Calculations on InScTe2 (No. 166) with Boltzmann equation in r²SCAN (remark: without scattering by electrons) yield a ratio of the best direction's lattice thermal conductivity to the worst's at 300 K by the Boltzmann equation in r2SCAN of 1.81, a lattice thermal conductivity in its worst direction at 300 K by the Boltzmann equation in r2SCAN of 0.63 W/(m K) and a mean lattice thermal conductivity in r2SCAN at 300 K of 0.967 W/(m K).

With r²SCAN+rVV10, we obtain for Y3S4 (C2/m) a bulk modulus of 78 GPa.

Calculations on ferric titanate (No. 36) with DFT (r2SCAN) yield a volume of 11 Å³/atom. In experiments on Fe2TiO5 (C2/c), the volume is 10.43 Å³/atom (diffraction).

With DFT (r2SCAN), we obtain for In3S6Sc (No. 141) a net magnetic moment of 0.0 μB/atom.

Calculations on CaInPd (No. 62) with DFT (r2SCAN) yield a phonon-limited resistivity at 300 K of 19 μΩ cm.

With Boltzmann equation in PET-MAD, on a structure that the potential relaxed and DFT didn't, we obtain for CuSe2Y (No. 166) (temperature: 300, grain: 20) a share of the lattice thermal conductivity that is tunnelling between modes at 300 K by the Boltzmann equation in a learned potential of 8.00 %, a share of the heat-carrying phonons' scattering that is by four-phonon collisions at 300 K by the Boltzmann equation in a learned potential of 30.0 %, a free path beyond which half of the heat is carried at 300 K by the Boltzmann equation in a learned potential of 14.1 nm, a lattice thermal conductivity along a at 300 K by the Boltzmann equation in a learned potential of 1.93 W/(m K), a lattice thermal conductivity along b at 300 K by the Boltzmann equation in a learned potential of 1.93 W/(m K) and a lattice thermal conductivity along c at 300 K by the Boltzmann equation in a learned potential of 2.13 W/(m K).

Calculations on Cu2ZnSiTeSe3 (Cm) with hybrid DFT (HSE06) yield a computed least direct gap of 1.37 eV, a computed band gap with spin-orbit coupling of 1.29 eV, a density of 5.33 g/cm³ and an energy above competing phases of 17 meV/atom.

Calculations on Cu5MnPd2 (No. 55) with DFT (r2SCAN) yield a formation energy of -0.2 eV/atom.

With r²SCAN with the gap of HSE06, with independent particles, we obtain for Ag2In2S5Zn (No. 20) a highest principal long-wave refractive index of 2.45 and an energy of the single oscillator that stands for its dispersion of 4.9 eV.

Calculations on lanthanum arsenate (No. 88) with r²SCAN+rVV10 yield a volume of 13 Å³/atom.

Calculations on Te4Zr (No. 11) with r²SCAN+rVV10 yield a formation energy of -0.7 eV/atom.

Calculations on Ir2Si2Sr (No. 139) with DFT (r2SCAN) yield a bulk modulus of 116 GPa.

Calculations on HgNd2O4 (No. 12) with BSE on r²SCAN yield a linear dichroism of the O K edge of 1.07 Mb and a depth of the O K edge's first peak under the conduction band by the Bethe-Salpeter equation of -1.1 eV.

With RPBE, we obtain for a (001) slab of GeNbSc (No. 129) an adsorption energy of O by RPBE of -1.65 eV.

Calculations on O5PbTi2 (No. 59) with DFT (r2SCAN) yield a net magnetic moment of 0.0 μB/atom.

With r²SCAN+rVV10, we obtain for Ba2CuRh (No. 194) a computed band gap of 0.0 eV.